According to v2-sregTM, wurtzite ZnSe [#186] (+1% (11-20) biaxial strain) has a computed minimum vertical band gap of 1.591 eV. In the lab, unstrained ZnSe (wurtzite, P63mc) shows a band gap of 2.8 eV (0 K, direct).
According to vdW-DF3-opt1, SiO2 [P21/c] has a computed minimum vertical band gap of 5.571 eV. When SiO2 (P42/mnm) is measured, the optical gap is 8.75 eV (single crystal, 290 K, optical absorption threshold).
According to PBEsol, monoclinic Pb5 Sn1 Te6 [#12] (+0.75% (100) biaxial strain) has a computed minimum vertical band gap of 0.372 eV.
According to rev-vdW-DF2, rhombohedral F6 In1 Rh1 [#148] has a computed minimum vertical band gap of 1.575 eV.
At the HISS+SOC level, rhombohedral Cd5 S2 Se3 [#166] shows a computed minimum vertical band gap of 1.160 eV.
At the PBEsol level, rhombohedral Al1 In5 P6 [#146] shows a computed minimum vertical band gap of 0.997 eV.
According to HSE06, orthorhombic Cd2 Se5 Zn3 [#44] has a computed minimum vertical band gap of 1.901 eV.
According to SOGGA11-X, rhombohedral Au1 Cs1 F6 [#148] has a computed minimum vertical band gap of 7.112 eV.
According to PBEsol, rhombohedral Al1 B1 N2 [#160] (ε_biax = +3% in the (0001) plane, all other strains zero) has a computed minimum vertical band gap of 3.853 eV.
According to HSE06, In2Al3PAs4 [I-4m2] has a computed minimum vertical band gap of 1.792 eV.
According to ωB97X, CuAu-ordered CuAlSe2 [#115] has a computed minimum vertical band gap of 6.503 eV. Measurements on CuAlSe2 (I-42d) find a band gap of 2.6 eV.
At the HSE06 level, Mg2Zn2S3Te [Amm2] (-1.2% uniaxial strain along [010]) shows a computed minimum vertical band gap of 2.014 eV, an E_strain of 0.726 meV per atom and a uniaxial stress (tension positive) of -0.827 GPa.
According to LDA, orthorhombic As2 Se3 [#62] has a computed minimum vertical band gap of 0.665 eV. Experimentally, As2 Se3 (phase not stated) has a smallest direct gap of 2.2 eV (single crystal, optical absorption and photoconduction).
At the DSH level, RbLi2SbBr6 [R-3] (+0.8% biaxial strain in the (0001) plane) shows a computed minimum vertical band gap of 4.991 eV.
According to GFN1-xTB (tight binding), orthorhombic Ge3 Si7 [#44] (+1% strain applied along the [010] axis) has a computed minimum vertical band gap of 0.357 eV.
At the DD-r2SCANH level, rhombohedral C1 Mg1 N2 [#166] (+3% strain applied along the [0001] axis) shows a computed minimum vertical band gap of 7.357 eV.
According to DSH, KAgF6 [R-3m] (at 1.5 GPa) has a computed minimum vertical band gap of 6.237 eV.
According to HSE06, rhombohedral Ba1 Li2 Na2 P2 [#166] has a computed minimum vertical band gap of 1.839 eV, an orientationally averaged effective hole mass (harmonic average) of 0.490 mₑ, a polycrystalline shear modulus in the Voigt-Reuss-Hill approximation of 27.73 GPa, an aggregate Young's modulus Y (VRH) of 66.31 GPa, an elastic stiffness constant C11 of 80.68 GPa and an elastic stiffness constant C12 of 18.69 GPa.
According to HSE12, trigonal Br1 Cs3 I2 [#164] has a computed minimum vertical band gap of 5.174 eV.
According to sX-LDA, CsAlS2 [C2/c] (+1.6% uniaxial strain along [010]) has a computed minimum vertical band gap of 3.813 eV.
According to HSE06, orthorhombic Be1 Hg2 Te3 [#36] has a computed minimum vertical band gap of 1.186 eV.
According to HSE06, hexagonal Be1 K1 P1 [#187] has a computed minimum vertical band gap of 2.015 eV, a polycrystalline shear modulus in the Voigt-Reuss-Hill approximation of 36.65 GPa, an aggregate Young's modulus Y (VRH) of 87.83 GPa, an elastic stiffness constant C11 of 142.4 GPa, an elastic stiffness constant C12 of 31.38 GPa and an elastic stiffness constant C13 of 7.41 GPa.
At the DSH level, tetragonal PbTiO3 [P4mm] shows a computed minimum vertical band gap of 4.301 eV.
According to HSE06, monoclinic Al3 As1 Ga1 Sb3 [#6] has a computed minimum vertical band gap of 0.923 eV.
At the rVV10 level, monoclinic As1 P1 Se8 Y2 [#5] shows a computed minimum vertical band gap of 0.902 eV.
At the LDA level, tetragonal Ba1 Bi1 F1 Sr1 [#129] shows a computed minimum vertical band gap of 0.813 eV.
According to DD-RSH-CAM+SOC, hexagonal Ca1 I2 [#189] has a computed minimum vertical band gap of 4.410 eV.
According to HSE12, rhombohedral Bi2 Hf1 O6 Sr1 [#146] (under 3 GPa pressure) has a computed minimum vertical band gap of 4.657 eV.
At the HSE06 level, tetragonal N1 O1 Ta1 [#109] (ε_biax = -4.5% in the (001) plane, all other strains zero) shows a computed minimum vertical band gap of 3.321 eV. In the lab, unstrained N1 O1 Ta1 (C2/m) shows a smallest direct gap of 2.59 eV (powder, optical).
At the HSEsol level, tetragonal Cs1 Rb3 Te2 [#115] shows a computed minimum vertical band gap of 2.620 eV, an orientationally averaged effective hole mass (harmonic average) of 1.897 mₑ, a polycrystalline shear modulus in the Voigt-Reuss-Hill approximation of 5.33 GPa, an aggregate Young's modulus Y (VRH) of 14.04 GPa, an elastic stiffness constant C11 of 19.77 GPa and an elastic stiffness constant C12 of 9.74 GPa.
According to HSE06, orthorhombic Pb2 Se1 Te1 [#59] has a computed minimum vertical band gap of 0.398 eV. In experiments on PbSe0.5Te0.5 (alloy, Fm-3m), the band gap is 0.3 eV (300 K, optical gap).
According to EV93, Sr2BiSbO6 [R-3] (at 8 GPa) has a computed minimum vertical band gap of 3.373 eV.